cubic perovskite NaO3Ta, +1% (001) biaxial strain / DFT-LDA / V/N: 12.3 A^3/atom [expt.: unstrained NaO3Ta (Pm-3m): volume = 12.15 Å³/atom (diffraction)]
zinc blende GeSi / SevenNet-l3i5 (machine-learned potential) / bulk modulus B_0: 79 GPa
AlGa2N3 (P3m1, No. 156), +0.5% (0001) biaxial strain / GLLB-SC / theoretical energy band gap: 3.55 eV [expt.: AlGa2N3 (alloy, P63mc): band gap = 4.09 eV (film, photoluminescence peak)]
As2CrMn (Pmc2_1, No. 26) / SCAN (remark: doubtful) / mean density of states in a window of roughly ±0.2 eV centred on E_F: 0.571 states/eV per atom / degree of spin polarisation around E_F: -29.95 %
Al2C2Hf3Ti (P-3m1, No. 164), P-3m1-ordered, unlike-pair fraction 17% / DFT (PBEsol) / mean density of states in a window of roughly ±0.4 eV centred on E_F: 0.347 states/eV per atom / relative energy vs. P3m1 ordering: 0.053 meV atom⁻¹
double perovskite Cl6Cs2LaNa / LAK / V/N: 32.7 A^3/atom
AsGa4Sb3 (P-43m, No. 215) / DFT-LDA / formation energy: -0.18 eV per atom
CsCdF3 (Pm-3m) / DFT (PBE) (remark: doubtful) / lowest ω_opt(Γ) (< 0 if imaginary): 79.11 cm^-1
antifluorite Rb2S, -3% (001) biaxial strain / MACE-MPA-0 (machine-learned potential) / lowest ω_opt(Γ) (< 0 if imaginary): 74.73 cm^-1
S2Ti (P-3m1, No. 164), -1.2% (0001) biaxial strain / DFT-LDA (remark: without LO-TO splitting) / top zone-centre optical mode: 403 cm^-1
N5Sc3Y2 (C2/m, No. 12), -1.5% (001) biaxial strain / DFT (PBEsol) / V/N: 12.2 A^3/atom
cubic O3PbTi (Pm-3m, No. 221), optimization started from an orthorhombic Pmmm cell / DFT (PBE) / total-energy difference E − E_Pm-3m: 0.00 meV atom⁻¹